DFT results

| compound | symmetry | system | method | B_0 [GPa] | expt. |
|---|---|---|---|---|---|
| Cu2O | Pn-3m | - | r2SCAN+rVV10 | 130 | bulk modulus 110 GPa (cuprite, low-temperature limit) |
| Ga₆P₅As | C222 | - | PET-OMat-S (machine-learned potential) | 73 | - |
| Co₁₀B₄CTe | I422 | - | MACE-MPA-0 (machine-learned potential) | 238 | - |
| In₄BP₅ | Cm | - | PET-OMAD-S (machine-learned potential) | 74 | - |
| SnPb₄Se₅ | I4/mmm | - | GFN1-xTB (tight binding) | 98 | - |
| Lu₂YAlO₆ | R32 | - | MACE-MPA-0 (machine-learned potential) | 126 | - |
| Al₂GaN₃ | I-4m2 | - | PET-OMat-S (machine-learned potential) | 183 | - |
| Zn₃Mg₃STe₅ | P3m1 | - | PET-OMat-S+D3(BJ) (machine-learned potential) | 46 | - |
| In₂NP | P-4m2 | - | DFT (PBEsol) | 91 | - |
| Pt4CuAl3 | P3m1 | - | MACE-MPA-0 (machine-learned potential) | 167 | - |
| aluminum niobate | Imm2 | - | SevenNet-0 (machine-learned potential) | 120 | - |
| Sr2PbO4-type cadmium stannate | - | - | MACE-MPA-0 (machine-learned potential) | 136 | - |
| Ag6SnBi | Pmm2 | - | PET-MAD-S 1.6 (machine-learned potential) | 84 | - |
| silver | - | - | GFN1-xTB (tight binding) | 113 | bulk modulus 103.8 GPa (300 K, adiabatic) |
| PbGe | F-43m | - | DFT (PBE) | 36 | - |
| manganese aluminum | Pm-3m | at the lattice parameters of MnFe | PET-OMat-S (machine-learned potential) | 259 | - |
| zinc-blende indium nitride | - | - | DFT (PBEsol) | 135 | InN (wurtzite, P63mc): bulk modulus 125 GPa (X-ray diffraction) |
| PbGaZn₃Ni₃ | Amm2 | - | PET-OMat-S (machine-learned potential) | 89 | - |
| SnAuMgLi | F-43m | - | MACE-MPA-0 (machine-learned potential) | 61 | - |
| pyrite-type silicon diphosphide | - | - | PET-OMAD-S (machine-learned potential) | 115 | SiP2 (phase not stated): bulk modulus 128.4 GPa (298 K) |
| ZrSiTe | P4/nmm | - | DFT (PBE) | 38 | bulk modulus 40.9 GPa (single crystal, high-pressure single-crystal X-ray diffraction) |
| GaCu₂AlO₄ | P-3m1 | - | MACE-MPA-0 (machine-learned potential) | 151 | - |
| Pb₃CGe₂ | P3m1 | - | DFT (PBE) | 42 | - |
| aluminum antimonide | - | at the lattice parameters of GaSb | DFT (PBEsol) | 59 | unstrained AlSb (F-43m): bulk modulus 58.1 GPa |
| Zn₄PbSe₅ | Imm2 | - | MACE-MPA-0 (machine-learned potential) | 46 | - |
| indium monotelluride | C2/m | - | PET-OMat-S+D3(BJ) (machine-learned potential) | 32 | InTe (I4/mcm): bulk modulus 28.7 GPa (high-pressure diffraction) |
| ruthenium | - | - | GFN1-xTB (tight binding) | 216 | bulk modulus 320.8 GPa (hcp) |
| Cu₃NiPt₂ | Cm | - | EAM (force field) | 170 | - |
| zinc-blende beryllium sulfide | F-43m | - | DFT (PBE) | 93 | bulk modulus 105 GPa |
| B2 RuHf | Pm-3m | - | SCAN | 217 | - |
| Na₂As₂SnS₆ | P-3 | - | DFT (PBEsol) | 34 | - |
| AlBNSb | P-6m2 | - | PBE+D3 | 64 | - |